First-principles data

With MACE-MPA-0 (machine-learned potential), we obtain for Au7Pd (space group Fm-3m) a formation energy per atom of -0.04 eV/atom.
With HSE06, we obtain for Al5TaTi4 (space group P4/mmm) (remark: doubtful: it includes the strain energy of another functional's geometry) a formation energy per atom of -0.42 eV/atom.
With rev-vdW-DF2, we obtain for InGa2Te2Se (space group Cm) a formation energy per atom of -0.36 eV/atom.
Calculations on NbTiSi (space group Ima2) with PBEsol yield a formation energy per atom of -0.71 eV/atom.
With HSE06, we obtain for Pb2InLa6 (space group P-62m) a formation energy per atom of -0.56 eV/atom.
Calculations on BiTa3Li12O16 (space group R3m) with PBEsol yield a formation energy per atom of -2.31 eV/atom.
Calculations on AlRu2P (space group Cmcm) with PET-MAD-S 1.6 (machine-learned potential) yield a formation energy per atom of -0.68 eV/atom.
With r²SCAN, we obtain for AlAuS2 (space group R-3m) a formation energy per atom of -0.88 eV/atom.
With r²SCAN, we obtain for In4Ca3O9 (space group R32) a formation energy per atom of -2.30 eV/atom.
Calculations on Cu3YP2 (space group C2/m) with PBEsol yield a formation energy per atom of -0.63 eV/atom.
Calculations on VRbN2 (space group I-42d) with HSE06 yield a formation energy per atom of -0.84 eV/atom.
When CsBr3 (Pnma) is measured, the formation enthalpy is -432.6 kJ/mol, or -1.121 eV/atom (298.15 K, National Bureau of Standards evaluation of measurements). Calculations on CsBr3 (space group R-3m) with r2SCAN+D3(BJ)-ATM+SOC (remark: doubtful: it includes the strain energy of another functional's geometry) yield a formation energy per atom of -1.29 eV/atom.
Calculations on MgNaRbO2 (space group C2/c) with HSE06 yield a formation energy per atom of -1.75 eV/atom.
Calculations on InZn6Ba2 (space group P-3m1) with PBEsol yield a formation energy per atom of -0.18 eV/atom.
Calculations on In4Ca9 (space group I4/m) with HSE06 (remark: doubtful: it includes the strain energy of another functional's geometry) yield a formation energy per atom of -0.36 eV/atom.
With HSE06, we obtain for OsWMoTe4 (space group P-1) a formation energy per atom of -0.27 eV/atom.
With LDA, we obtain for CoCuInSb (space group Pmn21) a formation energy per atom of 0.09 eV/atom.
With PET-MAD-S 1.6 (machine-learned potential), we obtain for PbKBr3 (space group Cmcm) a formation energy per atom of -1.58 eV/atom.
With HSE06, we obtain for Sn4CdTe5 (space group I4/mmm) (remark: doubtful: it includes the strain energy of another functional's geometry) a formation energy per atom of -0.29 eV/atom.
Calculations on Pb5Sn7Au2Ni6 (space group Pm) with r²SCAN yield a formation energy per atom of -0.05 eV/atom.
Calculations on NaBTiO4 (space group I-4) with PBEsol yield a formation energy per atom of -2.64 eV/atom.
Calculations on Ga3AlMn4Ir4Fe4 (space group P-43m) with MACE-MPA-0 (machine-learned potential) yield a formation energy per atom of -0.24 eV/atom.
Calculations on ScSeS (space group C2/m) with r²SCAN yield a formation energy per atom of -1.73 eV/atom.
With rev-vdW-DF2, we obtain for Bi2Sb2SeTe5 (space group P2/m) a formation energy per atom of -0.20 eV/atom.
Calculations on Ag3RbSe2 (space group P-3m1) with PBEsol yield a formation energy per atom of -0.37 eV/atom.
With MACE-MPA-0 (machine-learned potential), we obtain for Zr3ZnO (space group Cmcm) a formation energy per atom of -1.24 eV/atom.
With PBEsol, we obtain for Hf2TeSe (space group Pc) a formation energy per atom of -0.93 eV/atom.
Calculations on Pt3V2S3Se7 (space group Cm) with r2SCAN+D3(BJ) yield a formation energy per atom of -0.60 eV/atom.
With PET-OMAD-S (machine-learned potential), we obtain for HfSnS3 (space group Pnma) a formation energy per atom of -1.17 eV/atom.
Calculations on MnMoTa2 (space group P4/mmm) with PBEsol yield a formation energy per atom of -0.18 eV/atom.
Experimentally, Co2MnGe (Fm-3m) has a formation enthalpy of -126.4 kJ/mol (powder, 298 K, high-temperature direct synthesis calorimetry). Calculations on Co2MnGe (space group P4/mmm) with PET-OMat-S (machine-learned potential) yield a formation energy per atom of -0.21 eV/atom.
Calculations on Bi4Se3O4 (space group Amm2) with r2SCAN+rVV10 (remark: doubtful: it includes the strain energy of another functional's geometry) yield a formation energy per atom of -1.00 eV/atom.